DFT results

Formula, Symmetry, Theory, Formation energy [eV per atom], experiment
tetragonal tungstic oxide, P4/ncc, r2SCAN, -2.31, "WO3 (yellow, P21/c): formation enthalpy = -200.8 kcal/mol (298 K)"
CaSn2F6, Cmc21, r2SCAN+rVV10, -3.04, -
BaPdSb, Pnma, r2SCAN, -0.93, -
bismuth selenide iodide (BiSeI), Pmmn, r2SCAN+rVV10, -0.45, "BiSeI (Pnma): formation enthalpy = -103 kJ/mol (at 298 K, by electromotive force measurements)"
padmaite (BiPdSe), -, r2SCAN+rVV10, -0.42, -
Li4CdP2, P3m1, r2SCAN+rVV10, -0.61, -
YCuGe, P63/mmc, r2SCAN, -0.77, -
caesium silver bismuth chloride (Cs2AgBiCl6), P-3m1, r2SCAN+rVV10, -1.63, -
PbO, P4/nmm, r2SCAN, -1.23, "formation enthalpy = -217.3 kJ/mol (litharge, 298 K)"
YRh6Si3B, P-6m2, PBEsol, -0.86, -
thorium(IV) selenide (ThSe2), P21/m, rev-vdW-DF2, -1.78, -
half-Heusler TiRhSb, F-43m, r2SCAN, -0.94, -